Simulation summary

Calculations on PbPdPtO6 in R3 with r²SCAN+rVV10 yield a net spin moment of 0.00 μB/atom.

With r²SCAN+rVV10, we obtain for BeAlPTe in Pmn2_1 a net spin moment of 0.00 μB/atom.

With HSE, we obtain for MnSiF6 in R-3 a HSE06 band gap of 6.93 eV.

With r²SCAN+rVV10, we obtain for Tl2GeBr6 in Fm-3m a volume of 29.3 Å³/atom.

With r²SCAN, we obtain for Tl2Cu2TiS4 in P4_2/mcm a calculated bandgap energy of 1.20 eV.

Calculations on CaCo2SbO6 in R3 with r²SCAN yield a net spin moment of 0.30 μB/atom.

Calculations on BaSr2Zn3Si3 in P-6m2 with r²SCAN yield a formation enthalpy of -0.48 eV atom⁻¹.

With r²SCAN, we obtain for half-Heusler ZrPdSn a shear modulus μ of 62 GPa and a Young's modulus of elasticity of 160 GPa.

Calculations on rock-salt CoH with GGA-PBE yield a maximum magnetic moment on an individual atom of 1.20 μ_B, a volume magnetization μ0M of 1.11 T, an absolute spin polarisation at the Fermi level of 57 % and an energy advantage of parallel spin alignment over the best alternative arrangement of 71 meV per magnetic atom. Experiment gives CoH (Fm-3m) an ordered moment of 1.3 μB (powder, for Co).

With r²SCAN, we obtain for Er2Si2O7 in C2/m (remark: 4f moments left out) a net spin moment of 0.00 μB/atom.

Calculations on SrNiSi3 in I4mm with r²SCAN yield a net spin moment of 0.00 μB/atom.

Calculations on SrRu2Si2 in I4/mmm (no spin) with GGA-PBE yield a shear modulus μ of 63 GPa and a Young's modulus of elasticity of 149 GPa.

With r²SCAN, we obtain for HgF4 in Cmce a ρ_calc of 6.01 g/cm3 and an E_coh per atom of 1.86 eV atom⁻¹.

With r²SCAN+U, we obtain for Fe5(OH)3F7 in Cm a volume of 10.6 Å³/atom.

With r²SCAN+U, we obtain for KMnO2 in I-42d a maximum magnetic moment on an individual atom of 3.12 μ_B, a volume magnetization μ0M of 0.00 T and an energy advantage of parallel spin alignment over the best alternative arrangement of -44 meV per magnetic atom.

Calculations on YZr2SbO4 in P4/mmm with r²SCAN yield a net spin moment of 0.00 μB/atom.